DFT results

Ag$_{2}$InBS$_{4}$ (I-4, #82) by DFT-HSE06 → volume 20.2 Å^3/atom
CaIn$_{2}$Sb (P4/mmm, #123), under an applied pressure of 3 GPa by DFT-PBEsol → volume 24.3 Å^3/atom
Pb$_{2}$Ti$_{4}$O$_{9}$F$_{2}$ (C2/m, #12), biaxially strained by -1% in the (010) plane by DFT-PBEsol → volume 12.2 Å^3/atom
Pd$_{3}$Se (Cmcm, #63) by DFT-PBEsol → volume 15.9 Å^3/atom
In$_{4}$NSb$_{3}$ (R3m, #160) by PET-OMat-S (machine-learned potential) → volume 31.2 Å^3/atom
Fe$_{3}$CoMn$_{2}$ (C2/m, #12), biaxially strained by -1.6% in the (001) plane by DFT-PBEsol (remark: doubtful) → volume 10.1 Å^3/atom
Fe$_{4}$Pt$_{5}$Ni (P4/mmm, #123), under an applied pressure of 1.5 GPa by DFT-PBEsol → volume 13.2 Å^3/atom
purple plague (AuAl$_{2}$), biaxially strained by -2% in the (111) plane by EAM (force field) → volume 20.2 Å^3/atom [experiment: unstrained AuAl2 (Fm-3m): volume 18.00 Å³/atom (diffraction)]
SnPt$_{2}$Se$_{6}$ (C2/m, #12) by rev-vdW-DF2 → volume 23.5 Å^3/atom
HfSn$_{2}$S$_{2}$Se$_{4}$ (Cm, #8), uniaxially strained by +2.4% along [010] by r²SCAN+D3(BJ) → volume 25.4 Å^3/atom
Sr4CuAuBi2 (P4/mmm) by PBEsol+D3(BJ) → volume 28.5 Å^3/atom
MoPt$_{4}$Ni$_{3}$ (I4/mmm, #139), under an applied pressure of 1.5 GPa by DFT-r2SCAN → volume 13.5 Å^3/atom
Zn$_{8}$Se$_{5}$STe$_{2}$ (F222, #22) by PET-MAD-S 1.6 (machine-learned potential) → volume 19.9 Å^3/atom
YRh2GaPb (P4/nmm) by DFT-HSE06 (remark: doubtful: it relaxed to a cell whose proportions differ from the given one's by over 8%) → volume 19.8 Å^3/atom
Mg$_{3}$Cd$_{3}$S$_{4}$Se$_{2}$ (P3m1, #156) by DFT-HSE06 → volume 25.2 Å^3/atom
UB$_{2}$C (R-3m, #166) by DFT-r2SCAN (remark: doubtful) → volume 11.3 Å^3/atom
HfTiPtS6 (P3m1) by DFT (LDA) → volume 18.5 Å^3/atom
triuranium octoxide (Cmmm, #65), biaxially strained by +1.5% in the (010) plane by MS1 → volume 15.4 Å^3/atom [experiment: unstrained U3O8 (C222): volume 15.08 Å³/atom (diffraction)]
Cs3KO8 (C2) by DFT-PBEsol → volume 20.2 Å^3/atom
Pb$_{2}$Hg$_{2}$S$_{3}$Te (Amm2, #38) by DFT-PBEsol → volume 30.0 Å^3/atom
MgPb$_{3}$S$_{2}$SeTe (I4mm, #107), uniaxially strained by +1.6% along [110] by DFT-r2SCAN → volume 28.4 Å^3/atom
silver tantalate (C2/m, #12), under an applied pressure of 1.5 GPa by DFT-r2SCAN → volume 13.1 Å^3/atom [experiment: AgTaO3 (R3c) at ambient pressure: volume 12.10 Å³/atom (diffraction)]
BaLa$_{2}$MgS$_{5}$ (I4/mcm, #140), uniaxially strained by -2% along [110] by PET-OMAD-S (machine-learned potential) → volume 23.9 Å^3/atom
SiH4 (I-43m), -1.6% biaxial strain in the (111) plane by optPBE-vdW → volume 13.7 Å^3/atom